DFT results

[r2SCAN+rVV10] GdBO3 (Pnma, orthorhombic) (remark: the magnetic order is undecided): largest atom-resolved magnetic moment = 6.87 μ_B, saturation magnetisation μ_0M_s = 0.00 T, energy of the lowest non-ferromagnetic order relative to the ferromagnetic state = 0.0 meV per magnetic atom [lab value: GdBO3 (C2/c): saturation moment per atom = 1.32 μB (powder, 2 K, magnetisation saturated in 9 T)]
[DFT (PBE)] ZrHfEu2O6 (I4/m, tetragonal): enthalpy of formation = -3.26 eV per atom
[r2SCAN+U] melilite-type FeBa2Ge2O7: volumetric mass density = 4.90 g/cm3, formation energy ΔEcp relative to the most competing phases = -20 meV/atom
[HSE06 hybrid DFT] Be2MgH6 (C222, orthorhombic): atomic volume = 9.9 Å³ per atom